Ti3Si5C8 (space group No. 156) (under biaxial strain of +1% in the (11-20) plane) was studied in r2SCAN, where its calculated direct gap Eg,dir equals 0.878 eV.
CdSc4Ir2 (space group R-3m) was studied in MACE-MPA-0 (machine-learned potential), where its bulk modulus B equals 101 GPa.
Within r2SCAN, AgGe2Te3 (space group No. 15) is found to have a density of electronic states g(E) within roughly 0.4 eV on either side of the Fermi level of 0.428 states/eV per atom and a total-energy difference E − E(ordered Immm) of 6.587 meV atom⁻¹.
Within PBEsol, TaPd3Rh5 (space group Imm2) is found to have a calculated Eg of 0.00 eV.
In the lab, C4H4O2 (P21) shows a = 3.942, b = 7.11, c = 7.878 Å (single crystal, 298 K, single-crystal X-ray diffraction, on the paper's own axes). Within HSE06+D3, C4H4O2 (space group P21) (remark: doubtful: two programs disagree under rVV10) is found to have a length of lattice vector a of 3.855 Å.
Within r2SCAN, Pt4SiGe3 (space group No. 6) (under biaxial strain of +1% in the (100) plane) is found to have a density of electronic states g(E) within roughly 0.2 eV on either side of the Fermi level of 0.245 states/eV per atom, an energy relative to the unstrained structure of 2.272 meV atom⁻¹ and a mean in-plane normal stress in the tension-positive convention of 2.160 GPa.
Rb4MoS4 (space group No. 215) was studied in PBEsol (remark: without LO-TO splitting), where its maximum zone-center phonon frequency (no LO-TO splitting) equals 367 1/cm.
Within PBEsol, TiCoC2 (space group No. 129) is found to have a density of electronic states g(E) within roughly 0.2 eV on either side of the Fermi level of 0.552 states/eV per atom.
Measurements on InSe (P63/mmc) find a band gap of 1.34 eV (as the energy of the lowest free exciton, at 17 K, by optical absorption, on a single crystal). β-indium(II) selenide (applied [11-20]–[1-100] shear of +2.25%) was studied in B3LYP, where its calculated Eg equals 1.53 eV.
Within PBEsol, RbOsF6 (space group No. 166) (remark: doubtful) is found to have an orientationally averaged effective hole mass (harmonic average) of 7.041 m₀.
Within SevenNet-0 (machine-learned potential), Ba2Ca2Sb2Se (space group No. 139) is found to have an elastic tensor component C44 of 5.14 GPa, a Poisson's ratio νH in the Hill approximation of 0.309, a vL (polycrystal) of 3.085 km/s, a transverse acoustic velocity vT in polycrystalline form of 1.623 km/s and a Debye temperature ΘD from the average sound velocity of 161.4 K.
PdAuSb2 (space group No. 164) (at a pressure of 4 GPa) was studied in r2SCAN, where its relative volume change equals -3.527 %.
Cs3Na3Bi2 (space group No. 156) was studied in r²SCAN-L (remark: doubtful: it includes the strain energy of another functional's geometry), where its heat of formation equals -0.44 eV/atom.
Within SOGGA11, Rb4F3Br (space group Pmmm) is found to have a heat of formation of -2.23 eV/atom.
AgTeS2 (space group No. 31) was studied in PBEsol, where its bulk modulus B equals 34 GPa.
Cu2TiN2 (space group No. 164) was studied in WC, where its calculated Eg equals 0.00 eV.